Calculated properties

Compound; Space group; Case; Functional; Remark; Result; experiment
ZrSeTe; -; freestanding sheet, lattice parameters set to TiSeTe values; DFT (PBEsol); doubtful; work function 4.6 eV; -
rhombohedral ordered In0.2Al0.8P; R3m, No. 160; -; GFN1-xTB (tight binding); -; mean atomic volume 22 A^3/atom; -
trigonal manganese zinc sulfide (MnZn4S5); P3m1, No. 156; -0.8% (11-20) biaxial strain; DFT (PBEsol); -; net magnetic moment μ 0.5 μ_B/atom; -
trigonal LaGdO2S; P3m1, No. 156; -; MACE-MPA-0 (machine-learned potential); -; K0 104 GPa; -
LiCaAlF6; P-31c; -1% biaxial strain in the (0001) plane; DFT (PBE); -; "length of lattice vector a 5.022 Å; lattice constant c 9.850 Å; density ρ 2.902 g cm⁻³; mean NN distance 1.903 Å; shortest F–neighbor distance in the first coordination shell 1.830 Å; first-shell F bond distance (max.) 2.015 Å"; unstrained LiCaAlF6 (colquiriite, P-31c): a = 5.02, c = 9.67 Å, density = 2.94 g/cm³ (measured specific gravity)
Li2BiSbO6; R3; -1.6% biaxial strain in the (0001) plane; DFT (PBEsol); -; mean atomic volume 12 A^3/atom; -
rhombohedral hafnium zirconium nitride (Hf4Zr3N7); R-3m, No. 166; shear strain of +4.5% between the [0001] and [1-100] directions; PET-OMAD-S (machine-learned potential); -; "energy difference ΔE with respect to the unstrained lattice 13.63 meV/atom; shear stress 8.276 GPa"; -
BaAg2O2; I41/amd; on the lattice of SrAg2O2; MACE-MPA-0 (machine-learned potential); -; min. optical phonon freq. at Γ (imag. as negative) -25.51 cm-1; -
tetragonal CaMnPBr; P4/mmm, No. 123; -; DFT (PBEsol); not the ground state; "density ρ 3.866 g cm⁻³; mean NN distance 2.649 Å; length of lattice vector a 4.085 Å; lattice constant c 5.299 Å; average distance from the P site to its 6 nearest neighbors 2.809 Å"; -
Ba2ZrPbO6; P4/mmm; -; WC; without LO-TO splitting; highest phonon wavenumber at q = 0 (without LO–TO splitting) 734 cm-1; -
tetragonal W2TeO9; P4/mmm, No. 123; (001) biaxial strain, ε∥ = +2%, ε⊥ = 0; r2SCAN meta-GGA; -; "energy difference ΔE with respect to the unstrained lattice 20.76 meV/atom; average of the two in-plane principal stresses (tension taken as positive) 11.97 GPa"; -
trigonal yttrium scandium indium oxide (YScIn2O6); P-3m1, No. 164; -; DFT (PBEsol); -; computed Eg 2.0 eV; -
tetragonal WGeSi; I4mm, No. 107; -1.2% uniaxial deformation along [110]; PET-OMat-S (machine-learned potential); -; "energy difference ΔE with respect to the unstrained lattice 2.572 meV/atom; uniaxial stress (+ tensile, − compressive) -4.795 GPa"; -
tetragonal WGeO4; P4/mmm, No. 123; -; DFT-LDA; -; mean atomic volume 10 A^3/atom; -
rock-salt CaO; Fm-3m; +3% biaxial strain in the (001) plane, other dimensions held; PBEsol+D4; -; εs 20; unstrained CaO (Fm-3m): static permittivity = 11.1 (infrared dielectric response)
pyrochlore Bi2Sn2O7; -; -; r2SCAN meta-GGA; -; "density ρ 8.466 g cm⁻³; mean NN distance 2.133 Å; length of lattice vector a 10.64 Å; average distance from the Sn site to its 6 nearest neighbors 2.069 Å"; -